First-principles data

Q: What does r2SCAN meta-GGA give for tetragonal Pd3 Pt4 Ta1 (space group I4/mmm)?
A: The crystallographic density Dx is 17.35 g cm⁻³, the decomposition energy (negative if stable) is 3 meV per atom, the E_coh is 5.81 eV atom⁻¹ and the total DOS at the Fermi energy is 0.61 per eV per atom.

Q: What does HSE06 hybrid DFT give for monoclinic Ba3 P6 Si4 (space group P21/m)?
A: The magnetic moment is 0.00 μB/atom.

Task: estimate the HSE06 hybrid DFT result for trigonal N8 Nb4 Ra1 Sr1 (space group P-31m).
Answer: theoretical minimum direct band gap 3.44 eV

Q: What does DFT (PBEsol) give for the (102) surface of Nb5Cu (space group P4/mmm)?
A: The vacuum work function is 4.07 eV.

Q: What does r2SCAN meta-GGA give for orthorhombic Ga3 Pd1 Zr3 (space group Cmcm)?
A: The crystallographic density Dx is 7.59 g cm⁻³, the decomposition energy (negative if stable) is 69 meV per atom, the E_coh is 4.94 eV atom⁻¹ and the total DOS at the Fermi energy is 0.86 per eV per atom.

Q: What does r2SCAN meta-GGA give for an Al interstitial defect (Al_i) in tetragonal Ge1 In2 N4 Zn1 (space group I-42m)?
A: The change in total magnetic moment of the cell on adding one Al atom is 0.94 Bohr magnetons.

Q: What does r2SCAN meta-GGA give for orthorhombic Hg1 Mg2 (space group Pnma)?
A: The magnetic moment is 0.00 μB/atom.

In experiments on Ca3 Ga2 Ge3 O12 (Ia-3d), the bulk modulus is 165 GPa (garnet, single crystal, from measured elastic constants, Brillouin scattering).
Task: estimate the r2SCAN meta-GGA result for cubic Ca3 Ga2 Ge3 O12 (space group Ia-3d).
Answer: compression modulus 148 GPa

Q: What does DFT (PBEsol) give for a (123)-oriented surface of orthorhombic As2 Ga1 Ni8 (space group Immm) (no spin)?
A: The surface energy γ is 1.61 J m⁻².

Task: estimate the r2SCAN meta-GGA result for interstitial Br in MgHf3N4 (space group Pm-3m).
Answer: relaxation volume Ω_rel of an interstitial bromine atom 28.9 Å^3 and change in total magnetic moment of the cell on adding one Br atom 0.00 Bohr magnetons

Q: What does r2SCAN meta-GGA give for a (10-12)-oriented surface of hexagonal Au1 P1 Sr1 (space group P63/mmc)?
A: The vacuum work function is 3.07 eV.

Task: estimate the HSE06 hybrid DFT result for triclinic Cd8 Cu1 Sb15 (space group P1).
Answer: theoretical energy band gap 0.62 eV

Experiment gives F3 Mg3 N1 (cubic, Pm-3m) a density of 3.18 g/cm³ (X-ray density, powder X-ray diffraction).
Task: estimate the HSE06 hybrid DFT result for orthorhombic F3 Mg3 N1 (space group Pmmm).
Answer: theoretical minimum direct band gap 3.50 eV, crystallographic density Dx 3.10 g cm⁻³ and decomposition energy (negative if stable) 67 meV per atom

Task: estimate the RPBE result for the (10-10) surface of NiAs-type NbS (space group P63/mmc).
Answer: Ead of H using RPBE -0.24 eV, Ead of N using RPBE -0.06 eV and hydrogen adsorption energy minus nitrogen adsorption energy calculated with the RPBE functional -0.181 eV

Q: What does HSE06 hybrid DFT give for triclinic Cr1 Mo5 O72 Y36 (space group P-1)?
A: The theoretical energy band gap is 2.07 eV.

Q: What does r²SCAN+rVV10 give for tetragonal Ce1 In6 Zr1 (space group P4/mmm)?
A: The crystallographic density Dx is 8.08 g cm⁻³, the decomposition energy (negative if stable) is 2 meV per atom, the E_coh is 3.73 eV atom⁻¹ and the total DOS at the Fermi energy is 0.55 per eV per atom.

Task: estimate the r²SCANh result for monoclinic Al15 As1 Cu16 S16 Se16 (space group C2).
Answer: average volume per atom 20.1 Å3/atom

Measurements on CuAlS2 (I-42d) find a volume of 18.57 Å³/atom (diffraction).
Task: estimate the HSEsol result for chalcopyrite CuAlS2.
Answer: average volume per atom 18.1 Å3/atom

Q: What does r²SCAN+rVV10 give for a (100)-oriented surface of tetragonal Ba1 Cu2 O2 (space group I41/amd) (remark: may be polar)?
A: The surface energy γ is 1.01 J m⁻².

Task: estimate the r²SCAN+rVV10 result for a (010)-oriented surface of monoclinic N2 O14 S3 (space group Cc).
Answer: surface energy γ 0.24 J m⁻²

Task: estimate the r2SCAN meta-GGA result for tetragonal Co1 La1 O1 Sb1 (space group P4/nmm).
Answer: modulus of rigidity 41 GPa and elastic modulus 105 GPa

Q: What does the study of doping limits (r²SCAN, against HSE06's band edges) give for hexagonal As1 Ca3 P2 (space group P-62m)?
A: The E_CBM − E_pin for n-type doping is -0.603 eV and the EF − EV at the p-type doping limit is -0.68 eV.

Q: What does r2SCAN meta-GGA give for a (310)-oriented surface of phoenicochroite (Pb2CrO5) (no spin)?
A: The surface energy γ is 0.34 J m⁻².

Q: What does a hydrogen-like model (on r²SCAN+rVV10's band mass) give for As substituting for Te (As_Te) in tetragonal Ag1 Cd1 Cu1 Si1 Te4 (space group I-4) (remark: a hydrogen-like estimate)?
A: The acceptor ionization energy is 0.04 eV and the deepest defect transition level, from the nearer of the VBM and CBM is 0.04 eV.